First-principles data

cubic Mn2PtMo in F-43m
functional: MACE-MPA-0 (machine-learned potential)
remark: without LO-TO splitting
highest-frequency Γ mode without LO–TO splitting: 169 1/cm

orthorhombic ZnBaOS in Cmcm, +3.6% (100) biaxial strain
functional: PBEsol
E_strained − E_unstrained: 18.14 meV per atom
average in-plane stress (tensile positive): 4.386 GPa

A15 GaV3
functional: PBEsol
a-axis lattice constant: 4.723 Å
density ρ: 7.018 g cm⁻³
⟨d_NN⟩: 2.431 Å
minimum distance from Ga to its nearest neighbors: 2.640 Å
distance from gallium to the furthest atom in its first coordination sphere: 2.640 Å
observed: a = 4.818 Å, density = 6.6 g/cm³ (A15 (Cr3Si type))

hexagonal NbV2N3 in P-6m2, keeping the Ta2NbN3 lattice
functional: PBE
⟨d_NN⟩: 2.221 Å
mean V-site bond distance (CN = 6): 2.208 Å

VWS2Se2, sheet
functional: r2SCAN+SOC
mean density of states in a window of roughly ±0.2 eV centred on E_F: 0.510 states/eV per atom

trigonal Ga3InTe4 in P3m1
functional: r2SCAN+D3(BJ)
lowest ω_opt(Γ) (< 0 if imaginary): 17.00 1/cm

monoclinic Cr2Ti3N5 in C2/m
functional: PBEsol
net spin moment: 0.4 μB per atom

cubic TiSiO4 in F-43m
functional: PBE
remark: without LO-TO splitting
highest-frequency Γ mode without LO–TO splitting: 1050 1/cm

AuO2 in Fd-3m
functional: vdW-DF2
atomic volume: 18 Å³/atom

trigonal AlAgCo in P3m1
functional: EAM (force field)
atomic volume: 15 Å³/atom

MnSe in R-3m
functional: PBEsol+U
maximum site-projected spin moment: 4.499 μ_B

orthorhombic Zn3PAs in Cmme
functional: PBEsol
heat of formation: 0.0 eV per atom